Within HSE06, C₁₃H₁₂F₃N₅ (P1̄) is found to have a theoretical minimum direct band gap of 3.52 eV and a theoretical band gap in the presence of spin-orbit coupling of 3.53 eV.
LiBaInSb₂ (I4̄m2) was studied in r²SCAN + spin-orbit coupling, where its spin splitting ΔEVB equals 40 meV, its valence-band spin-splitting strength αv equals 0.77 eV Å and its SOC-induced conduction-band spin splitting equals 23 meV.
Within r2SCAN, Zr₁₀Sn₃Bi₃ (P6̄2m) is found to have a V/N of 23.3 A^3/atom.
BiNiO(AsO₄) (P1̄) was studied in r²SCAN+U, where its mh* (2° from b) equals 2.0 m0, its hole effective mass at 10° from the a axis equals 6.4 m0 and its mh at 9° to the (001) plane normal equals 15 m0.
ScMn₂Pd₉ (P4/mmm) was studied in r2SCAN, where its largest sphere-integrated spin magnetic moment equals 4.18 Bohr magnetons.
Ca₈Rh₂Au (Cm) was studied in r2SCAN, where its principal EFG component Vzz at the Rh site equals -5.88 ×10²¹ V/m² and its asymmetry parameter of the electric field gradient at Rh equals 0.20.
Co₃B (I4̄) was studied in r2SCAN, where its total magnetic moment per atom equals 1.13 μB/atom. Experimentally, Co3B (Pnma) has a saturation moment per atom of 0.84 μB (printed per 3d atom).
Sr2AlSi2 (C2/m) was studied in r2SCAN, where its incompressibility equals 46 GPa.
Ag₇TaS₆ (Pc) was studied in r²SCAN shifted to the HSE06 gap, where its theoretical E_onset − Eg equals 0.24 eV, its direct absorption edge (α = 10 μm⁻¹) equals 2.63 eV, its 589 nm absorption coefficient due to k-conserving transitions equals 1.4 per μm and its ideal solar cell efficiency for a 0.5 μm thick absorber with direct absorption only equals 22.3 %.
Within r2SCAN, Pd₂In₂Sn (Pmmn) is found to have a V/N of 20.4 A^3/atom.
LuCu₂ (Imma) was studied in r2SCAN, where its theoretical energy gap equals 0.00 eV. Measurements on it find a band gap of 0 eV (a metal, no gap).
Within r2SCAN, SrCuSi (P6̄m2) is found to have a ħω_p (intraband, unscreened) of 4.91 eV, a minimum unscreened plasma energy over polarizations of 1.68 eV, a position of the lowest plasmon resonance of 3.09 eV, an interband absorption edge of 0.43 eV, a transparency bandwidth above the plasmon resonance of 0.00 eV and a localized surface plasmon resonance quality factor −ε1/ε2 at 633 nm of 0.77.